Calculated properties

Q: What does hybrid DFT (HSE06) give for chalcopyrite LiInSe2 (space group I-42d)?
A: The calculated direct band gap is 2.61 eV.
Experimentally, LiInSe2 (Pna21) has a band gap of 2.83 eV (300 K, UV-vis-NIR transmission).